[r2SCAN] ThSiSe (P4/nmm, tetragonal): total magnetic moment per atom = 0.00 μB/atom
[r2SCAN] Y4Ni2GaGe4 (C2/m, monoclinic): density ρ = 6.50 g/cm³, E_compound − E_competing phases = 12 meV/atom, cohesive energy of the solid = 4.86 eV atom⁻¹, density of states at the Fermi energy = 0.32 per eV per atom
[r²SCAN+rVV10] PbCdBr4 (I41/a, tetragonal), (100) slab: γ_surf = 0.29 J/m^2
[r²SCAN+rVV10] tin hexaselenohypodiphosphate (R-3, rhombohedral): ΔE_f = -0.26 eV atom⁻¹
[r²SCAN+rVV10] Mg2ZnO3 (P-3m1): E_compound − E_competing phases = 26 meV/atom
[r²SCANh] EuAg7ZnIn7Te12Se4 (P1, triclinic): maximum on-site magnetic moment = 6.89 μB, saturation magnetization = 0.08 T
[r2SCAN] perovskite caesium calcium fluoride: K_0 = 55 GPa [experimental value: bulk modulus 50.9 GPa (from measured elastic constants)]
[r2SCAN] Co3Ir3Al2 (P4/mmm, tetragonal), (103) slab: WF = 4.85 eV